Calculated properties

Calculations on NbOCl [No. 160] with G0W0@r2SCAN (with r2SCAN's spin-orbit coupling added) yield a theoretical Eg^dir (G0W0+SOC) of 1.28 eV and a theoretical offset of the smallest direct gap above the band gap in G0W0 with SOC of 0.11 eV.
Calculations on CaPt3O6 [No. 65] (temperature: 300, grain: 1000) with Boltzmann equation in r2SCAN yield a directionally averaged lattice thermal conductivity κL at 300 K from the r2SCAN phonon BTE of 42.59 W/(m K), a lowest directional κL at 300 K (r2SCAN, phonon BTE) of 35.34 W/(m K), a lattice thermal conductivity anisotropy ratio κ_max/κ_min at 300 K (BTE, r2SCAN) of 1.42, a mean fractional phonon linewidth at T = 300 K from r²SCAN Boltzmann transport calculations of 0.59 %, a Wigner coherence term as a fraction of the total lattice thermal conductivity at 300 K (r2SCAN, Boltzmann transport) of 0.38 % and a κl,avg at T = 300 K and grain size d = 1000 nm from r²SCAN Boltzmann transport calculations of 33.29 W/(m K).
Calculations on CuS2 [Pa-3] with Meep, on r2SCAN yield a wire-grid polarizer extinction ratio at 193 nm of 37.1 dB and a WGP transmittance at 193 nm of 22 %.
Calculations on Tl2BaHfTe4 [No. 121] with HSEsol yield an optical permittivity ε_opt of 8.45, a frequency of the lowest Γ-point optical mode of 24 cm-1 and a highest Γ-point phonon frequency including LO–TO splitting of 197 cm-1.
Calculations on V4C3 [No. 65] with a learned potential, on a structure that the potential relaxed and DFT didn't yield a volume after relaxation with a machine-learning interatomic potential instead of DFT of 9.85 Å³ per atom, a MLIP formation energy (MLIP-relaxed structure, no DFT relaxation) of -0.515 eV atom⁻¹ and an energy relative to competing phases from a machine-learning potential, on a geometry optimized with the potential but not with DFT of 46 meV atom⁻¹.
With perturbation theory (r2SCAN), we obtain for Ca7Sn2Bi2 [No. 166] (temperature: 900, bands: hse06, carriers: holes, doping: 19) an AMSET input high-frequency relative permittivity of 9.4.
Calculations on LiAgInAlSe4 [No. 82] with HSE06+D3 yield a theoretical direct band gap of 2.50 eV, a theoretical density of 4.92 g/cm3 and a formation energy with respect to competing phases of -3 meV atom⁻¹.
Calculations on Ta8WRe3Au12 [P4mm] with r2SCAN yield a theoretical density of 18.28 g/cm3, a formation energy with respect to competing phases of 42 meV atom⁻¹, a cohesive energy of 5.79 eV atom⁻¹ and a Fermi-level density of states of 0.32 per eV per atom.
With TASK, we obtain for CsGaS2-mC16 a theoretical smallest vertical gap minus fundamental gap at the TASK level of 0.05 eV.
With r2SCAN, we obtain for the (113) facet of OsBeSi [No. 43] (remark: may be polar) a γ_surf of 2.6 J m⁻².
Calculations on ScGaAs2 [Cmc21] with r2SCAN yield a heat of formation of -0.8 eV atom⁻¹.
Calculations on Sr2Cu(PO4)2 [No. 12] with r2SCAN+U yield a heat of formation of -2.8 eV atom⁻¹.
With HSE06, we obtain for CaHfS3 [Pnma] (wavelength: 248) a n(248 nm, HSE06) of 2.05 and a HSE06 birefringence at 248 nm of 0.056.
Calculations on Cu2Zn3Se5 [No. 160] with r2SCAN, for the best-conducting or the mean polarisation yield a lowest plasmon energy (best-conducting or mean polarization) of 1.70 eV.
With r2SCAN, we obtain for VCr3N [No. 129] a theoretical density of 6.60 g/cm3, a cohesive energy of 4.48 eV atom⁻¹ and a Fermi-level density of states of 0.459 per eV per atom.
Calculations on the (112) facet of CaPt2Be2 [No. 139] with r2SCAN yield a γ_surf of 1.2 J m⁻².
In the lab, KV3O6(SeO3)2 (P63) shows a volume of 13.91 Å³/atom (298 K, diffraction). Calculations on KV3O6(SeO3)2 [No. 8] with r2SCAN yield an average volume per atom of 16 Å³ per atom.
Calculations on Cu3Sn2Ge3P6 [No. 217] (temperature: 600, bands: hse06, carriers: electrons, doping: 19) with AMSET without the carriers' screening of phonons (r2SCAN's bands fitted to HSE06's, with spin-orbit coupling) yield a μn at 600 K from AMSET of 297 cm²/(V s), an electron drift mobility along the second-best axis at T = 600 K from AMSET of 297 cm²/(V s), a ratio of POP to total scattering rate for electrons in the pristine crystal at T = 600 K of 93 %, a 1/τ_POP (electrons, pure crystal, 600 K) of 13.1 per ps, an electron mobility at n = 10¹⁹ cm⁻³ and 600 K (AMSET) of 203 cm²/(V s) and an electrical conductivity at an electron concentration of 10¹⁹ cm⁻³ and 600 K (AMSET) of 327 S/cm.
Calculations on BeSnP2 [No. 33] with DD-r2SCANH with spin-orbit coupling yield an excess of the smallest direct bandgap over the fundamental bandgap at the DD-r2SCANH level of 0.11 eV.
With Boltzmann equation in PBEsol, we obtain for CePd6O8 [No. 225] (temperature: 300) a mean κL at 300 K (BTE, PBEsol) of 31.84 W/(m K), a lattice thermal conductivity along the least conductive direction at 300 K (BTE, PBEsol) of 31.84 W/(m K), a ratio of highest to lowest directional lattice thermal conductivity at 300 K from the Boltzmann transport equation with PBEsol of 1.00, a mean relative phonon linewidth at 300 K (BTE, PBEsol) of 0.26 % and a relative contribution of phonon coherences to the lattice thermal conductivity at 300 K (BTE, PBEsol) of 0.81 %.
Calculations on the (01-13) facet of PmCu2BS4 [No. 152] with r2SCAN (remark: perhaps lowered by a distortion) yield a γ_surf of 0.7 J m⁻².
With r2SCAN, we obtain for Ti2AlC [No. 129] a heat of formation of -0.6 eV atom⁻¹.
With r2SCAN, we obtain for K3Mo4O12 [No. 229] a rigidity modulus of 134 GPa and a modulus of elasticity in tension of 332 GPa.
Calculations on TaSi2N4 [No. 160] with r2SCAN yield a theoretical density of 6.35 g/cm3, a formation energy with respect to competing phases of 109 meV atom⁻¹, a cohesive energy of 6.39 eV atom⁻¹ and a Fermi-level density of states of 0.18 per eV per atom.